We ran PBE on Sn5SiGe6 (P31m) and found that its V/N is 28 Å3/atom.
When ZrTe (P-6m2) (+1.5% biaxial strain in the (0001) plane) is calculated with MACE-MPA-0 (machine-learned potential), the lowest optical-branch frequency at the BZ center (negative for an imaginary mode) is 169.2 cm^-1.
When SnZrO3 (R3m, rhombohedral) (under biaxial strain of +1% in the (0001) plane) is calculated with PBE+D3(BJ)-ATM, the strain energy is 2.406 meV per atom and the average in-plane stress (tensile positive) is 2.599 GPa.
We ran r2SCAN on YNbPtZn (Pm) and found that its near-Fermi-level density of states (DOS, window half-width ≈ 0.2 eV) is 0.798 states/eV per atom and its average Fermi velocity is 2.737 10⁵ m/s.
When As2SeTe2 (R3m) is calculated with PET-OMAD-S+D3(BJ) (machine-learned potential), the V/N is 24 Å3/atom.
When BaCaTi2O6 (P4/mmm, tetragonal) (under biaxial strain of -2.4% in the (110) plane) is calculated with LDA, the cell length a is 3.865 Å, the c-axis length is 7.554 Å, the density is 5.435 g/cc, the avg. NN distance rNN is 2.049 Å, the shortest bond length from Ba to its first coordination sphere is 2.678 Å and the maximum first-shell Ba–neighbour separation r_max is 2.788 Å.
We ran rev-vdW-DF2 on WVSeTe3 (P3m1) and found that its ΔEf is -0.3 eV/atom.
We ran LDA on CrNbN2 (R-3m, rhombohedral) and found that its net magnetic moment μ is 0.4 μB per atom.
When Sc2YInO6 (R3, rhombohedral) (under biaxial strain of +1% in the (0001) plane) is calculated with LDA, the strain energy is 2.424 meV per atom and the average in-plane stress (tensile positive) is 3.470 GPa.
We ran rev-vdW-DF2 on NiP2GeSe6 (C2, monoclinic) (same cell size and shape as NiP2SnSe6) and found that its net magnetic moment μ is 0.2 μB per atom.
When Pb3S2Se (P-3m1, trigonal) is calculated with LDA, the ΔEf is -0.6 eV/atom.
We ran PBE on NiFe (R-3m, rhombohedral) (under biaxial strain of +0.5% in the (0001) plane) (remark: doubtful) and found that its strain energy is 0.538 meV per atom.
We ran HSE06@PBE on wurtzite boron nitride (under biaxial strain of -1.6% in the (11-20) plane) and found that its computed E_gap is 6.5 eV. In the lab, unstrained BN (hexagonal, P63/mmc) shows a band gap of 6.4 eV (approximate).
When zinc-blende GaAs (F-43m) is calculated with r2SCAN, the V/N is 23 Å3/atom. When it is measured, the volume is 22.59 Å³/atom (diffraction).
When Ta2W2S5Se3 (Cm, monoclinic) (under biaxial strain of +3% in the (100) plane) is calculated with PBE+D3(BJ), the cell length a is 25.02 Å, the unit cell dimension b is 3.379 Å, the c-axis length is 5.851 Å, the density is 7.776 g/cc, the avg. NN distance rNN is 2.472 Å and the shortest bond length from Ta to its first coordination sphere is 2.465 Å.
We ran AM05 on cuprokalininite (copper thiochromite) (P = 1.5 GPa) and found that its net magnetic moment μ is 0.7 μB per atom. In the lab, CuCr2S4 (spinel, Fd-3m) at ambient pressure shows a saturation moment per atom of 0.71 μB.